Calculated properties

Q: What does PBE give for PtPdSi4 (R-3m)?
A: The formation enthalpy is -0.1 eV per atom.

Task: estimate the revPBE result for GeSi₂N₄ (P2₁/m, No. 11) (remark: doubtful: it includes the strain energy of another functional's geometry).
Answer: formation enthalpy -0.5 eV per atom

Q: What does rSCAN give for W3Ti2SiC6 (P-62m) (remark: doubtful: it includes the strain energy of another functional's geometry)?
A: The formation enthalpy is -0.2 eV per atom.

Task: estimate the PBE+D3 result for CsICl2 (R-3m) (remark: doubtful: it includes the strain energy of another functional's geometry).
Answer: formation enthalpy -1.3 eV per atom
Experimentally, CsICl2 (R-3m) has a formation enthalpy of -511 kJ/mol (powder, reaction calorimetry with aqueous silver nitrate).

Task: estimate the PET-MAD-S 1.6 (machine-learned potential) result for GaIn₂Pt₃La₃ (Amm2, No. 38).
Answer: formation enthalpy -1.1 eV per atom

Task: estimate the PBEsol result for Al₅Cd₂ (I4/mmm, No. 139).
Answer: formation enthalpy 0.1 eV per atom

Task: estimate the rSCAN result for SnSrS₂ (P2₁/c, No. 14) (remark: doubtful: it includes the strain energy of another functional's geometry).
Answer: formation enthalpy -1.5 eV per atom

Q: What does AM05 give for K4PbO4 (P-1)?
A: The formation enthalpy is -1.4 eV per atom.